* InTe (R3m, no. 160): HSE06@PBE calculated smallest direct gap 0.719 eV [measured: InTe (I4/mcm): band gap = 0.22 eV (polycrystal, optical absorption)]
* Sc₂GaN₃ (I4/mmm, no. 139): DFT (PBEsol) volume 10.7 Å³/atom
* NiCu₂ (Fm3̄m, no. 225), at the lattice parameters of NiPt₂: DFT-LDA calculated band gap 0.00 eV
* ScZnAlC₂ (P4̄m2, no. 115): DFT (PBEsol) lowest optical phonon at the zone centre (negative if imaginary) 78.22 cm⁻¹